Calculated properties

compound, symmetry, case, theory, atomic volume [Å3/atom], lab value
monoclinic Pt₂TaS₆, "C2/m, monoclinic", -, r2SCAN+D3(BJ), 19.4, -
hexagonal WO₂, "P6₃/mmc, hexagonal", -, optB88-vdW, 11.6, WO2 (P21/c): volume = 11.09 Å³/atom (diffraction)
Cd6As3Sb, R-3m, -, LDA, 25.9, -
trigonal Al₂Ga₆P₇As, "P3m1, trigonal", -, PET-OMat-S (machine-learned potential), 21.2, -
orthorhombic TaAlO₄, "Cmmm, orthorhombic", -, MACE-MPA-0+D3(BJ) (machine-learned potential), 10.4, TaAlO4 (C2/m): volume = 11.73 Å³/atom (diffraction)
trigonal SnKCsF₆, "P3m1, trigonal", -, SevenNet-l3i5 (machine-learned potential), 19.9, -
orthorhombic Co₅Pd₄Fe₂Mn, "Pmm2, orthorhombic", -, SevenNet-l3i5 (machine-learned potential), 12.9, -
monoclinic Ti₅ZrN₄O₆, "Cm, monoclinic", under biaxial strain of +0.5% in the (001) plane, GGA-PBE, 12.2, -
monoclinic ZnHg₂Te₃, "C2, monoclinic", under biaxial strain of +2% in the (100) plane, r²SCAN, 31.7, -
alpha-Ti, "P6₃/mmc, hexagonal", -, GFN1-xTB (tight binding), 18.3, volume = 17.66 Å³/atom (diffraction)
cubic perovskite MoSrO₃, -, -, GGA-PBEsol, 12.4, -
tetragonal TiZrSr₂O₆, "I4/m, tetragonal", -, CHGNet 0.3.0 (machine-learned potential), 13.3, -
dhcp Au, -, uniaxial strain ε = -1.5% along [0001], EAM (force field), 16.9, "unstrained Au (Fm-3m): volume = 16.88 Å³/atom (293 K, diffraction)"
orthorhombic TiZrSi₄, "F222, orthorhombic", -, GGA-PBEsol, 15.1, -
cubic Al₂PdLi, "Fm3̄m, cubic", -, GGA-PBEsol, 13.8, volume = 13.81 Å³/atom (diffraction)
LiAgIn2Te4, I-4, -, r2SCAN+D3(BJ), 33.0, -